C15b ZrNi5, -0.8% (111) biaxial strain; PET-OMat-S (machine-learned potential); volume 12.3 Å³/atom
Ta3W2Ru5 [P2/m, No. 10]; PET-OMat-S (machine-learned potential); volume 15.6 Å³/atom
indium monoiodide [Cmcm, No. 63]; DFT-PBEsol; volume 34.7 Å³/atom; vs experiment: volume 37.20 Å³/atom (diffraction)
TiNiSi2 [P4/mmm, No. 123], +1.5% (010) biaxial strain; SevenNet-l3i5 (machine-learned potential); volume 13.1 Å³/atom
Al6P5As [P3m1, No. 156], under an applied pressure of 1 GPa; DFT-PBEsol; volume 20.6 Å³/atom
gahnite (zinc aluminate), uniaxially strained by +1.5% along [111]; SevenNet-l3i5 (machine-learned potential); volume 9.8 Å³/atom; vs experiment: unstrained ZnAl2O4 (Fd-3m): volume 9.44 Å³/atom (diffraction)
PtCuSn2 [P-3m1, No. 164], -1.6% (0001) biaxial strain; PET-OMAD-S (machine-learned potential); volume 18.9 Å³/atom
Mg2ZnPd [Fm-3m, No. 225]; WC; volume 16.3 Å³/atom
Zn2SnSiO6 [R3, No. 146], +2.4% (0001) biaxial strain; DFT-PBE; volume 11.0 Å³/atom
K2TeBrF6 [Fm-3m, No. 225], under an applied pressure of 3 GPa; MACE-MPA-0 (machine-learned potential); volume 20.8 Å³/atom
Li2TaNbO6 [R-3, No. 148], under an applied pressure of 2.5 GPa; PET-OMat-S (machine-learned potential); volume 10.8 Å³/atom
Zn2SSe [P3m1, No. 156]; rev-vdW-DF2; volume 23.8 Å³/atom
T′-lanthanum copper oxide [I4/mmm, No. 139]; MACE-MPA-0 (machine-learned potential); volume 14.7 Å³/atom; vs experiment: La2CuO4 (Cmce): volume 13.58 Å³/atom (diffraction)
Ge2SbGaTe5 [P3m1, No. 156], under an applied pressure of 2 GPa; DFT (LDA); volume 26.4 Å³/atom
AgY2Ge2 [P4/mbm, No. 127], +2% (100) biaxial strain; DFT-PBE; volume 22.4 Å³/atom
Sn2GeSi2 [Imm2], +2.4% uniaxial strain along [100]; LAK; volume 27.7 Å³/atom
SrMoO2S [P4/mmm]; MACE-MPA-0 (machine-learned potential); volume 17.2 Å³/atom
Ag5CuSn2 [Pm], -2.4% uniaxial strain along [001]; DFT-PBE; volume 18.5 Å³/atom
Sn5SiGe6 [P3m1, No. 156], +2% (11-20) biaxial strain; PET-OMat-S (machine-learned potential); volume 29.5 Å³/atom
Pb4As [I4/mmm, No. 139]; PBE+rVV10L; volume 29.0 Å³/atom
CuAu-ordered InGaSb2 [P-4m2]; DFT-PBEsol; volume 31.5 Å³/atom
RuNi3Si4 [Pm, No. 6]; GFN1-xTB (tight binding); volume 14.1 Å³/atom
HfZrN2F2 [P-4m2, No. 115]; DFT-PBE; volume 11.6 Å³/atom
Pb3Ti2SnO9 [P4/mmm], at 3 GPa; DFT-PBEsol; volume 12.4 Å³/atom
antimony(III) sulfide [C2/m, No. 12], -3% (001) biaxial strain; vdW-DF-C09; volume 22.6 Å³/atom; vs experiment: unstrained Sb2S3 (Pnma): volume 24.37 Å³/atom (diffraction)
chromium(III) oxide chloride [P2/c, No. 13]; DFT (LDA); volume 14.5 Å³/atom
rock-salt yttrium mononitride [Fm-3m, No. 225]; DFT-PBEsol; volume 14.3 Å³/atom; vs experiment: volume 14.65 Å³/atom (diffraction)
SiGe3O8 [Immm, No. 71], under an applied pressure of 4.5 GPa; rigid-ion Morse (force field); volume 9.0 Å³/atom
wurtzite lithium chloride; DFT-PBEsol; volume 20.5 Å³/atom; vs experiment: LiCl (Fm-3m): volume 17.00 Å³/atom (diffraction)
BiSbTe3 [P2_1/m, No. 11], +1% (001) biaxial strain; DFT (LDA); volume 32.6 Å³/atom
eta2-AlCu; PET-OMAD-S (machine-learned potential); volume 13.6 Å³/atom; vs experiment: volume 14.03 Å³/atom (diffraction)
Ga4P3As [Amm2]; GFN1-xTB (tight binding); volume 22.8 Å³/atom